First-principles data

crystal	symmetry	theory	atomic volume [Å³/atom]	lab value
Ag2CO3	P21/m	r²SCAN	12.5	volume 12.57 Å³/atom (diffraction)